Calculated properties

Within PBE0@PBE, WMoS2Se2 [P3m1] (+1.5% biaxial strain in the (0001) plane) is found to have a calculated Eg of 1.8 eV. When WMoS2Se2 (alloy, P63/mmc) is measured, the optical gap is 1.74 eV (nanostructure, UV-Vis absorbance).
Within PBEsol, a sheet of VZrSe₄ (biaxial in-plane strain ε = +3.6%) is found to have a workfunction of 5.7 eV.
Within PBEsol, T′-La2PdO4 [I4/mmm] is found to have a V/N of 15 Å³/atom. In experiments on La2PdO4 (I4/mmm), the volume is 14.82 Å³/atom (diffraction).
A sheet of PtTe₂ was studied in PBE, where its calculated Eg^dir equals 1.022 eV.
Within PBE, cubic InP [No. 216] (biaxially strained by -1% in the (001) plane) is found to have a calculated Eg^dir of 0.460 eV. Experimentally, unstrained InP (sphalerite, F-43m) has a band gap of 1.35 eV (at Γ).
LiV2P2O8 [P21] was studied in r²SCAN, where its largest atomic spin magnetic moment equals 2.500 μB.
Within PBE, cubic SrHfO₃ (ε_[110] = +1.6%, uniaxial) is found to have an energy relative to the unstrained structure of 2.456 meV/atom and a tension-positive uniaxial stress of 3.633 GPa.
Within PBE+D3(BJ), VPtS₄ [No. 10] is found to have a D(E) averaged from about 0.2 eV below to about 0.2 eV above EF of 0.422 states/eV per atom, a spin polarization near the Fermi level of 75.19 %, an arithmetic mean of the Voigt and Reuss shear moduli of 32.00 GPa, a VRH-averaged elastic modulus E of 80.12 GPa, a largest atomic spin magnetic moment of 1.026 μB and a polycrystalline Poisson's ratio ν (Hill average) of 0.252.
RhIr₂ [No. 164] (keeping the RhCo₂ lattice) was studied in PBE, where its average nearest-neighbor distance ⟨dNN⟩ equals 2.567 Å and its mean distance d_avg of the 12 nearest atoms from the Ir site equals 2.593 Å.
A sheet of TaSnS4 was studied in PBEsol, where its workfunction equals 5.6 eV.
Within PBE+D3(BJ), SnPtS₃Se [No. 156] (biaxially strained by -1.6% in the (0001) plane) is found to have an energy relative to the unstrained structure of 6.213 meV/atom and an average in-plane normal stress (+ tensile, − compressive) of -2.973 GPa.
ordered Ga₀.₅Al₀.₅P [No. 160] was studied in MACE-MPA-0 (machine-learned potential), where its V/N equals 21 Å³/atom.
Within GFN1-xTB (tight binding), β-Ga2O3 [C2/m] (+1.5% biaxial strain in the (001) plane) is found to have an energy relative to the unstrained structure of 3.877 meV/atom and an average in-plane normal stress (+ tensile, − compressive) of 3.619 GPa.
cubic Laves phase YRh₂ (biaxially strained by -1.5% in the (001) plane) was studied in CHGNet 0.3.0 (machine-learned potential), where its energy relative to the unstrained structure equals 3.908 meV/atom and its average in-plane normal stress (+ tensile, − compressive) equals -2.429 GPa.
WAs₂ [No. 139] was studied in rev-vdW-DF2, where its formation enthalpy equals 0.3 eV per atom.
Within GFN1-xTB (tight binding), TiO₂(B) [No. 12] is found to have an arithmetic mean of the Voigt and Reuss shear moduli of 66.52 GPa and a VRH-averaged elastic modulus E of 172.6 GPa. Measurements on TiO2 (phase not stated) find a shear modulus of 111.5 GPa (ceramic, pore-free). Measurements on TiO2 (rutile, P42/mnm) find a Young's modulus of 290 GPa.